First-principles data

Task: estimate the TPSS result for Pb₂FeMoO₆ [P4/mmm].
Answer: net moment 0.36 μB/atom

Q: What does r2SCAN give for In₂AlNAs₂ [P3̄m1]?
A: The density is 6.536 g/cm³, the mean distance to the nearest neighbour is 2.518 Å, the lattice constant a is 3.632 Å, the lattice constant c is 9.350 Å and the mean distance from the N site to its 6 nearest neighbours is 2.458 Å.

Task: estimate the PBEsol result for Lu₃NiGa₂Ge₃ [P6̄2m].
Answer: calculated band gap 0.00 eV

Q: What does PBEsol give for V₉S₈ [P1]?
A: The volume is 14.3 Å³/atom.

Q: What does HSE06 give for CuMn2Se4 [Fd-3m] (spins tetrahedral)?
A: The largest spin moment on one atom is 3.830 μB.

Q: What does HSE06 give for TaIr3 [I4/mmm]?
A: The volume is 14.7 Å³/atom.
Experimentally, TaIr3 (Pm-3m) has a volume of 14.70 Å³/atom (diffraction).

Task: estimate the optB88-vdW result for ZrAuGa [P63/mmc].
Answer: volume 18.4 Å³/atom

Q: What does r2SCAN+rVV10 give for 4H-SnS2 [P63mc]?
A: The calculated smallest direct gap is 1.851 eV.
Measurements on SnS2 (P-3m1) find a smallest direct gap of 2.88 eV (optical measurement).